Pb2CdI6 (P-31m, No. 162) | HSE06+D3 | mean atomic volume: 42.2 Å^3/atom
SrIrRh2In4 (C2/m, No. 12) | PBEsol | mean atomic volume: 21.0 Å^3/atom
Hf11TiN16 (Pm, No. 6) | PBEsol | mean atomic volume: 11.7 Å^3/atom
Ca4CuAg3Co2O4S4 (C222, No. 21) | PBEsol | mean atomic volume: 14.8 Å^3/atom
AlSnO3 (P-31m, No. 162) | MACE-MPA-0+D3(BJ) (machine-learned potential) | mean atomic volume: 13.9 Å^3/atom
CdHgZn3Te5 (Cm) | PBEsol | mean atomic volume: 30.3 Å^3/atom
Hf2VS4Te2 (C2/m) | r2SCAN+D3(BJ) | mean atomic volume: 24.9 Å^3/atom
Zr5GaIn2 (I4/mcm, No. 140) | PBEsol | mean atomic volume: 20.9 Å^3/atom
Pd4BiAs3 (Imm2, No. 44) | PBEsol | mean atomic volume: 18.0 Å^3/atom
In8Ga4Sb5P7 (C2, No. 5) | PET-OMAD-S (machine-learned potential) | mean atomic volume: 26.9 Å^3/atom
Au6Ag2Ge (Cmmm, No. 65) | PET-OMat-S (machine-learned potential) | mean atomic volume: 18.4 Å^3/atom
Fe3CoPtNi5 (Pm, No. 6) | EAM (force field) | mean atomic volume: 11.3 Å^3/atom
Y4Ag4TeSe7 (P3m1, No. 156) | r2SCAN | mean atomic volume: 24.7 Å^3/atom
CsNaHgTe2 (I-4m2, No. 119) | SevenNet-l3i5 (machine-learned potential) | mean atomic volume: 37.8 Å^3/atom
Sb2Bi2Se3Te3 (Cm, No. 8) | r2SCAN+D3(BJ) | mean atomic volume: 30.9 Å^3/atom
CaYAuSn (F-43m, No. 216) | PET-MAD-S 1.6 (machine-learned potential) | mean atomic volume: 25.9 Å^3/atom
Hf4NbMoC5N (P1) | r2SCAN | mean atomic volume: 11.7 Å^3/atom
SrCaO2 (P4/mmm, No. 123) | r2SCAN | mean atomic volume: 15.6 Å^3/atom
boron monophosphide (Fmm2, No. 42) | LDA | mean atomic volume: 15.9 Å^3/atom; vs lab value: BP (F-43m): volume = 11.68 Å³/atom (diffraction)
Mg2ZnCdS4 (Cm) | HSE06 | mean atomic volume: 22.6 Å^3/atom
PdCoNiSn4 (P1, No. 1) | HSE06 | mean atomic volume: 18.4 Å^3/atom
platinum dibismuthide (Pnnm, No. 58) | r2SCAN | mean atomic volume: 26.9 Å^3/atom; vs lab value: PtBi2 (Pa-3): volume = 25.08 Å³/atom (diffraction)
cubic antiperovskite Na3TeH | rVV10 | mean atomic volume: 21.3 Å^3/atom
RaIrPtSe2O4 (C2, No. 5) | PBEsol | mean atomic volume: 18.6 Å^3/atom
cesium sodium iron chloride double perovskite | SevenNet-0 (machine-learned potential) | mean atomic volume: 28.6 Å^3/atom; vs lab value: volume = 27.64 Å³/atom (300 K, diffraction)
Hf3Ti2C5 (Immm) | MACE-MPA-0 (machine-learned potential) | mean atomic volume: 11.7 Å^3/atom
Rb2MgSnTe4 (I-42m) | HSE06 | mean atomic volume: 37.3 Å^3/atom
CsMgTlCl6 (P312, No. 149) | PBEsol | mean atomic volume: 32.6 Å^3/atom
Ba3CaTeSe3 (Amm2, No. 38) | r2SCAN | mean atomic volume: 35.8 Å^3/atom
Sc2In2TeSe3 (R3m, No. 160) | PBEsol | mean atomic volume: 25.6 Å^3/atom
CdZn4STe4 (Cm, No. 8) | Stillinger-Weber (force field) | mean atomic volume: 27.4 Å^3/atom
Cd2BiSbAs2O10 (P1) | PBEsol | mean atomic volume: 14.3 Å^3/atom